Simulation summary

Q: What does DFT-PBE give for NbW3C4 (Imm2)?
A: The lattice constant a is 2.948 Å, the b is 11.43 Å, the lattice parameter c is 5.121 Å, the theoretical density is 13.32 g/cm3, the average distance from each atom to its closest neighbor is 2.204 Å and the minimum distance between any two atoms is 2.185 Å.

Q: What does DFT-r2SCAN give for Ge2Si3 (C2/m)?
A: The lattice constant a is 6.772 Å, the b is 3.912 Å and the lattice parameter c is 16.10 Å.

Q: What does DFT (LDA) give for ordered W$_{0.5}$Mo$_{0.5}$N (P3m1, trigonal)?
A: The lattice constant a is 2.818 Å and the lattice parameter c is 11.33 Å.

Task: estimate the DFT-PBEsol result for NbO$_{5}$Ta (P2$_{1}$/m, monoclinic).
Answer: lattice constant a 3.909 Å, b 3.829 Å, lattice parameter c 12.93 Å, theoretical density 6.071 g/cm3, average distance from each atom to its closest neighbor 1.880 Å and angle between the a and c axes of the conventional cell 90.52 deg

Q: What does DFT-PBE give for W-site Mo in CNTi$_{3}$W (Imm2, orthorhombic) (20% Mo)?
A: The lattice constant a is 4.146 Å, the b is 4.279 Å, the lattice parameter c is 8.716 Å, the average distance from the impurity site to the 3 nearest atoms is 2.072 Å and the change in average atomic volume is 0.017 %.

Task: estimate the DFT-PBEsol result for K-site Ba (10-fold site) in H$_{5}$K$_{3}$Zn (I4/mcm, tetragonal) (1 in 12).
Answer: lattice constant a 7.273 Å, lattice parameter c 11.20 Å, average distance from the impurity site to the 10 nearest atoms 2.890 Å and change in average atomic volume -0.177 %

Task: estimate the DFT-r2SCAN result for RuWO5 (Pmma).
Answer: lattice constant a 6.874 Å, b 3.735 Å and lattice parameter c 6.233 Å

Task: estimate the DFT-PBE result for C substituting for N (4-fold site) in BaSiN2 (P21/c) (1 in 16).
Answer: lattice constant a 6.453 Å, b 7.683 Å, lattice parameter c 5.686 Å, average distance from the impurity site to the 2 nearest atoms 1.837 Å and change in average atomic volume 0.869 %

Q: What does PBE+D3(BJ) give for 3R-MoSe2 (R3m) (under -0.75% of biaxial strain in the (0001) plane)?
A: The lattice constant a is 3.259 Å and the lattice parameter c is 19.08 Å.
Experimentally, unstrained MoSe2 (3R, R3m) has a = 3.292, c = 19.392 Å.

Task: estimate the rev-vdW-DF2 result for S-site Br (next to 3 Ta) in S$_{4}$TaW (P$\bar{6}$m2, hexagonal) (1 in 16).
Answer: lattice constant a 3.249 Å, lattice parameter c 12.41 Å, average distance from the impurity site to the 3 nearest atoms 2.670 Å and change in average atomic volume 1.409 %

Task: estimate the DFT-r2SCAN result for Se-site As in O$_{3}$SeSn$_{2}$ (R$\bar{3}$m, rhombohedral) (1 in 4).
Answer: lattice constant a 6.920 Å, lattice parameter c 15.01 Å, average distance from the impurity site to the 3 nearest atoms 2.631 Å and change in average atomic volume 1.078 %

Q: What does DFT-PBEsol give for In substituting for Sb in Ti3Sb (Pm-3n) (1 in 8)?
A: The lattice constant a is 5.156 Å, the average distance from the impurity site to the 12 nearest atoms is 2.906 Å and the change in average atomic volume is 0.260 %.

Q: What does DFT-PBEsol give for strontium digallide (P6/mmm, hexagonal)?
A: The lattice constant a is 4.291 Å and the lattice parameter c is 4.712 Å.
In the lab, it shows a = 4.344, c = 4.732 Å (AlB2 type).

Q: What does DFT-PBE give for rock-salt silver monochloride?
A: The lattice constant a is 5.606 Å.
Experiment gives it a = 5.545 Å (rock salt, 293 K).

Task: estimate the r²SCAN+rVV10 result for S-site F (site 3 of 3) in ordered W$_{0.25}$Mo$_{0.75}$S$_{0.75}$Te$_{1.25}$ (P1, triclinic) (1 in 6).
Answer: lattice constant a 3.410 Å, b 5.834 Å, lattice parameter c 13.96 Å, average distance from the impurity site to the 3 nearest atoms 2.367 Å and change in average atomic volume -0.553 %

Q: What does DFT-PBEsol give for Zn substituting for Co (next to 4 Co, 4 Cu and 4 Nb) in NbFeCo3Cu3 (P-4m2) (8.33% Zn)?
A: The lattice constant a is 3.622 Å, the lattice parameter c is 7.149 Å, the average distance from the impurity site to the 12 nearest atoms is 2.614 Å and the change in average atomic volume is 1.101 %.

Task: estimate the DFT (LDA) result for Ge-site As in ordered Si$_{0.5}$Ge$_{0.25}$Sn$_{0.25}$ (P$\bar{4}$m2, tetragonal) (under +2.4% of biaxial strain in the (001) plane, 1 in 8).
Answer: lattice constant a 4.144 Å, lattice parameter c 5.609 Å, average distance from the impurity site to the 4 nearest atoms 2.477 Å and change in average atomic volume -0.367 %

Task: estimate the DFT-PBEsol result for Cl$_{6}$Cs$_{2}$Sb (I4$_{1}$/amd, tetragonal).
Answer: lattice constant a 10.34 Å and lattice parameter c 20.69 Å
Experiment gives it a = 10.465, c = 21.009 Å (powder neutron diffraction).

Task: estimate the DFT (LDA) result for cadmium thiochromite (I4$_{1}$/amd, tetragonal).
Answer: lattice constant a 7.096 Å and lattice parameter c 10.03 Å

Q: What does DFT-PBE give for Si-site Al in C54 titanium disilicide (under +1% of biaxial strain in the (001) plane, 1 in 24)?
A: The lattice constant a is 4.854 Å, the b is 8.350 Å, the lattice parameter c is 8.578 Å, the average distance from the impurity site to the 10 nearest atoms is 2.720 Å and the change in average atomic volume is 0.411 %.

Task: estimate the DFT-PBEsol result for Ga-site Si (next to 4 As) in AlAs$_{2}$Ga$_{2}$P (P3m1, trigonal) (12.5% Si).
Answer: lattice constant a 3.966 Å, lattice parameter c 9.641 Å, average distance from the impurity site to the 4 nearest atoms 2.395 Å and change in average atomic volume -0.018 %

Task: estimate the DFT-PBE result for Al4GeO8 (C2/m).
Answer: lattice constant a 11.87 Å, b 2.948 Å, lattice parameter c 9.244 Å and angle between the a and c axes of the conventional cell 124.5 deg

Task: estimate the DFT-PBEsol result for magnesium tin nitride (P3m1, trigonal).
Answer: lattice constant a 3.420 Å, lattice parameter c 5.545 Å, theoretical density 5.055 g/cm3, average distance from each atom to its closest neighbor 2.046 Å and average Sn nearest-neighbor distance 1.994 Å

Q: What does DFT-PBEsol give for Te-site I (next to 1 Hf and 2 Zr) in a sheet of HfNbTe$_{6}$Zr (1 in 18)?
A: The lattice constant a is 3.790 Å, the b is 19.67 Å, the thickness d from the bottommost to the topmost atom is 3.711 Å, the average distance from the impurity site to the 3 nearest atoms is 2.950 Å and the relative change in area per atom is 0.309 %.

Q: What does DFT-PBEsol give for Nb-site Ti (site 1 of 2) in C$_{3}$Nb$_{2}$Ta$_{3}$V (P3m1, trigonal) (1 in 8)?
A: The lattice constant a is 3.067 Å, the lattice parameter c is 14.54 Å, the average distance from the impurity site to the 3 nearest atoms is 2.134 Å and the change in average atomic volume is -0.391 %.

Q: What does rev-vdW-DF2 give for Br$_{2}$NiO$_{2}$Ti (Pmm2, orthorhombic)?
A: The lattice constant a is 3.377 Å, the b is 3.848 Å, the lattice parameter c is 8.169 Å, the theoretical density is 4.667 g/cm3, the average distance from each atom to its closest neighbor is 2.144 Å and the average interlayer distance d is 8.169 Å.

Task: estimate the DFT-PBE result for Si-site In in C$_{3}$GeSi$_{4}$ (P$\bar{4}$3m, cubic) (1 in 16).
Answer: lattice constant a 4.734 Å, average distance from the impurity site to the 4 nearest atoms 2.311 Å and change in average atomic volume 2.204 %

Q: What does DFT-r2SCAN give for Al-site Sn (next to 6 Al and 6 Cu) in η2-AlCu (6.67% Sn)?
A: The lattice constant a is 12.10 Å, the b is 4.085 Å, the lattice parameter c is 6.917 Å, the average distance from the impurity site to the 12 nearest atoms is 2.776 Å and the change in average atomic volume is 2.198 %.

Q: What does DFT-PBE give for S-site Cl (next to 3 Zn) in a sheet of zinc thioindate (1 in 16)?
A: The lattice constant a is 3.942 Å, the thickness d from the bottommost to the topmost atom is 9.601 Å, the average distance from the impurity site to the 3 nearest atoms is 2.535 Å and the relative change in area per atom is 1.226 %.

Q: What does DFT-PBEsol give for ordered In$_{0.25}$Ga$_{0.25}$Al$_{0.5}$P (P3m1, trigonal)?
A: The lattice constant a is 3.921 Å and the lattice parameter c is 12.94 Å.

Q: What does PBE+D3(BJ) give for GaTe$_{4}$V (P2/m, monoclinic)?
A: The lattice constant a is 6.340 Å, the b is 3.351 Å and the lattice parameter c is 7.270 Å.

Q: What does DFT-r2SCAN give for In$_{3}$N$_{6}$Sc$_{2}$Y (C2/m, monoclinic)?
A: The lattice constant a is 14.42 Å, the b is 3.314 Å, the lattice parameter c is 6.519 Å, the theoretical density is 6.662 g/cm3, the average distance from each atom to its closest neighbor is 2.279 Å and the angle between the a and c axes of the conventional cell is 103.7 deg.